Calculations on Hf2MoCN2 [P-3m1] with SevenNet-0 (machine-learned potential) yield an E_form of -1.03 eV per atom.

Calculations on Sc2ZnSnO6 [#187] with DFT (PBE) yield an E_form of -2.28 eV per atom.

With DFT (PBEsol), we obtain for LaFeO3 [#156] an E_form of -2.13 eV per atom. As measured, LaFeO3 (Pnma) has a formation enthalpy of -1374 kJ/mol (298 K).

Calculations on HgPbSTe [#160] with DFT (PBE) (remark: doubtful: it includes the strain energy of another functional's geometry) yield an E_form of -0.31 eV per atom.

Calculations on ZrTiSn2S4Se4 [#156] with PET-OMat-S (machine-learned potential) (remark: doubtful: it includes the strain energy of another functional's geometry) yield an E_form of -0.83 eV per atom.

With MACE-MPA-0 (machine-learned potential), we obtain for FeCo3 [#65] an E_form of 0.03 eV per atom.

With DFT (PBEsol), we obtain for Ni2AgCuSn4 [#10] an E_form of -0.16 eV per atom.

With r2SCAN meta-GGA, we obtain for WVN2 [#44] (remark: doubtful: it includes the strain energy of another functional's geometry) an E_form of -0.88 eV per atom.

Calculations on ordered PdGe0.25Si0.75 [#146] with DFT (PBEsol) yield an E_form of -0.44 eV per atom.

With PET-OMat-S (machine-learned potential), we obtain for Cd3ZnPbSeTe4 [C222] an E_form of -0.41 eV per atom.

With MACE-MPA-0 (machine-learned potential), we obtain for SnGeO4 [Pmmm] an E_form of -1.73 eV per atom.

With r2SCAN+rVV10, we obtain for ordered Sn0.5Si0.5O2 [#65] (remark: doubtful: it includes the strain energy of another functional's geometry) an E_form of -2.38 eV per atom.